Calculated properties

formula  symmetry  case  functional  remark  result  experiment
zinc-blende TlBi(110) slab  -  9.7 Å film  DFT (r2SCAN)  -  vacuum work function 4.26 eV  -
CaZnBiF  P4/nmm  neutral H interstitial, 32-atom cell, from the pure elements  PET-OMAD-S (machine-learned potential)  -  E_form 0.61 eV  -
hexagonal W3MoS8  P-6m2, No. 187  -  HSE03  -  computed width of the largest electronic gap close to EF 1.192 eV; computed E_LUMO − E_HOMO 1.192 eV  Mo0.25W0.75S2 (alloy, P63/mmc): optical gap = 1.9 eV (1 layer, reflectance contrast at room temperature)
AuSn4  C2/c  neutral Sn interstitial, 30-atom cell  DFT-PBEsol  -  near-Fermi-level density of states (DOS, window half-width ≈ 0.4 eV) 0.428 states/eV per atom  -
tetragonal MgTiCo6C2  P4/mmm, No. 123  neutral Ti-on-Co antisite defect (site 1 of 3), 40-atom cell  DFT (r2SCAN)  -  near-Fermi-level density of states (DOS, window half-width ≈ 0.4 eV) 0.683 states/eV per atom  -
trigonal InGaAlSb3(11-20) slab  P3m1, No. 156  6.7 Å film  PBE+D3  -  electron affinity χ 4.49 eV  -
rhombohedral In2Ga2AlP5(11-20) slab  R3m, No. 160  6.0 Å film  revPBE+D3(BJ)  -  computed min. direct gap 0.715 eV  -
rock-salt cesium chloride(001) slab  -  13.8 Å film  r2SCAN+D3(BJ)  -  VBM depth below vacuum 6.09 eV  CsCl (Pm-3m): ionisation energy = 7.71 eV (photoelectric threshold)
C2P2Te  -  2D sheet  DFT-PBEsol  -  vacuum work function 5.18 eV  -
TaVP2  Imm2  -  DFT (r2SCAN)  -  Fermi-surface average of vF 2.666 10⁵ m/s  -
Cu2InAlO4  C2/m  (010) surface, 4.5 Å film  DFT (LDA)  -  VBM depth below vacuum 4.95 eV  -
tetragonal SnSiGe2(110) slab  I-42d, No. 122  4.2 Å film, hydrogen-capped  DFT-PBEsol  -  VBM depth below vacuum 4.97 eV  -
monoclinic SnGe4Se2Te3(010) slab  Cm, No. 8  6.2 Å film  rSCAN  -  electron affinity χ 4.30 eV  -
rhombohedral C4Si  R-3m, No. 166  neutral C monovacancy (site 4 of 4), 70-atom cell  DFT (r2SCAN)  doubtful: the moment doesn't fit the electron count, so bands are partly filled on this k-mesh  net spin magnetisation per cell 2.444 μ_B; maximum atom-resolved spin moment 0.299 μ_B  -
Mg3Si2GeN6  P31m  -  DFT-PBEsol  -  effective mass of electrons 0.25 m_0  -
trigonal Pd5Ni(10-10) slab  P-3m1, No. 164  9.6 Å film  DFT (r2SCAN)  -  magnetic moment 0.48 μB/atom  -
orthorhombic Ga2AlPAs2(010) slab  Imm2, No. 44  8.0 Å film  HSE06@PBE  -  VBM depth below vacuum 5.56 eV  -
tetragonal AgIr  P4/mmm, No. 123  -  DFT-PBE  doubtful  maximum atom-resolved spin moment 0.001 μ_B  -
trigonal selenium  P3_121, No. 152  neutral lattice vacancy, 27-atom cell, from the pure elements  PBE+D3(BJ)  -  E_form 1.30 eV  -
monoclinic Ga7AlAs8  Pm, No. 6  Ge-on-As substitution (site 1 of 6), 1 in 16  DFT-PBEsol  -  energy of substitution 1.14 eV  -
BiSbSe2Te  -  2D sheet  DFT-PBE  -  electron affinity χ 4.59 eV  -
glaserite-type K3NaSe2O8  P-3m1  Nb substituting for Se, 1 in 6  DFT-PBEsol  -  net spin magnetisation per cell 1 μ_B; maximum atom-resolved spin moment 0.372 μ_B  -
alpha-ZrSi  Pnma  (100) surface, 13.9 Å film  optB88-vdW  -  surface formation energy 2.48 J m-2  -
trigonal TaWMo  P3m1, No. 156  neutral Mo-on-Ta antisite defect, 27-atom cell  DFT-PBEsol  -  near-Fermi-level density of states (DOS, window half-width ≈ 0.4 eV) 0.497 states/eV per atom  -
PdNiGeSi  Pmm2  -  DFT-PBEsol  without LO-TO splitting  highest Γ-point phonon frequency 297 1/cm  -
WSeTe  -  neutral Te monovacancy in a sheet, 36-atom cell, from the pure elements  DFT-PBEsol  -  E_form 1.86 eV  -
trigonal CrSeTe  P3m1, No. 156  -  vdW-DF-cx  -  near-Fermi-level density of states (DOS, window half-width ≈ 0.2 eV) 0.510 states/eV per atom; Fermi-surface average of vF 4.482 10⁵ m/s; spin polarisation in the vicinity of the Fermi level 52.93 %; maximum atom-resolved spin moment 2.609 μ_B  -
CsAuBr3 perovskite(100) slab  I4/mmm, No. 139  15.9 Å film  revTPSS  -  computed min. direct gap 1.155 eV  bulk CsAuBr3 (distorted perovskite, I4/mmm): optical gap = 1.6 eV (optical reflectivity)
tetragonal calcium selenate  I4_1/a, No. 88  neutral O monovacancy, 24-atom cell, from the pure elements  DFT (LDA)  doubtful: it includes the strain energy of another functional's geometry  E_form 1.20 eV  -
trigonal Pb3S2Se  P-3m1, No. 164  -  MACE-MPA-0 (machine-learned potential)  -  arithmetic mean of the Voigt and Reuss shear moduli 23.51 GPa; Young's modulus (Voigt–Reuss–Hill average) 60.52 GPa; elastic stiffness c11 76.80 GPa; elastic stiffness c12 27.72 GPa; elastic stiffness c13 37.37 GPa; elastic stiffness c33 68.30 GPa  -
rhombohedral Hf3Si3N8  R3, No. 146  -  DFT-PBEsol  -  static dielectric constant 19.7  -
rhombohedral ScAl3O6  R3, No. 146  neutral Al monovacancy (site 1 of 3), 40-atom cell  DFT-PBEsol  -  net spin magnetisation per cell 3 μ_B; maximum atom-resolved spin moment 0.363 μ_B  -